Calculated properties

formula; symmetry; case; theory; result; observed
Te4Th; I222; -; r2SCAN+rVV10; net magnetic moment μ 0.00 μB/atom; -
CoGa2; P4/mmm; -; r2SCAN meta-GGA; "ρλ 9.6 10⁻¹⁶ Ω m²; ρ × λ (best axis) 8.0 10⁻¹⁶ Ω m²; ρ × λ (worst-case axis) 15.9 10⁻¹⁶ Ω m²; signed spin polarisation of the current (majority +, minority −) 4 %"; -
ThO2 (thorium dioxide); P6_3/mmc; -; HSE06+D3; net magnetic moment μ 0.00 μB/atom; -
LiC32O4N2H33; P1; -; evGW0 from r2SCAN; minimum vertical QP gap in eigenvalue-only self-consistent GW with fixed W (evGW0) 4.82 eV; -
ordered Sc0.25Al0.75N; Cmmm; -; r2SCAN meta-GGA; formation enthalpy -1.54 eV/atom; -
B2BeCo4Ge; I4/mcm; -; r2SCAN meta-GGA; formation enthalpy -0.23 eV/atom; -
Ca2Sn2SeS3; I4/mmm; -; r2SCAN+rVV10; "rigidity modulus 33 GPa; E 85 GPa"; -
Ba2CuInS4; I-4; (100)-oriented surface; r2SCAN meta-GGA; surface energy γ 0.39 J m⁻²; -
Ag12Cd5Se12SiSn5TcTe12; C2; -; r2SCAN+rVV10; formation enthalpy -0.23 eV/atom; -
ordered Mg0.5Zn0.5O; Fd-3m; -; HSE06 hybrid DFT; "calculated minimum direct band gap 4.67 eV; crystal density 5.31 g/cm3"; Mg0.5Zn0.5O (alloy, P63mc): band gap 4.5 eV (film)
Ca3PbS4; C2/m; -; r2SCAN meta-GGA; net magnetic moment μ 0.00 μB/atom; -
HfLu2MgTe6; P-31m; -; r2SCAN+rVV10; formation enthalpy -1.24 eV/atom; -
Pd2Rh6TeZn6; P-4m2; -; r2SCAN meta-GGA; "rigidity modulus 67 GPa; E 177 GPa"; -
CrO5V2; Cmcm; -; r2SCAN meta-GGA; "rigidity modulus 89 GPa; E 233 GPa"; -
PoS5Se6W6; P31m; -; r2SCAN meta-GGA; clamped-ion permittivity ε∞ computed with the r2SCAN functional 11.60; -
BaBi2Ca5O6SiSr; Fmm2; -; r2SCAN meta-GGA; K0 57 GPa; -
BaCu6Si2; Cmcm; (010)-oriented surface; r2SCAN meta-GGA; work function φ 3.06 eV; -
Al7CaGaMn3Te16; P1; -; r2SCAN meta-GGA; "crystal density 4.53 g/cm3; E_hull (compound itself excluded from the hull) 47 meV atom⁻¹; cohesion energy 3.33 eV/atom"; -
CuLa3S7Si; P6_3; (10-10)-oriented surface; r2SCAN meta-GGA; surface energy γ 0.66 J m⁻²; -
Ba9Hg2Te9; I4/mmm; -; G0W0 with spin-orbit coupling; calculated bandgap energy 1.91 eV; -
Al4Fe3Pd; P4/mmm; -; r2SCAN meta-GGA; formation enthalpy -0.37 eV/atom; -
tetragonal arsenic pentoxide; -; (101)-oriented surface; r2SCAN+rVV10; surface energy γ 0.96 J m⁻²; -
Be8Cu4HPt4; P4/mmm; ISPIN = 1; r2SCAN meta-GGA; mean atomic volume 10.1 Å³ per atom; -
HfMgNiO10Ti3; P2/m; -; HSE06 hybrid DFT; "max. atomic moment 1.69 μB; magnetization 0.00 T; min(E_non-FM) − EFM -2 meV per magnetic atom"; -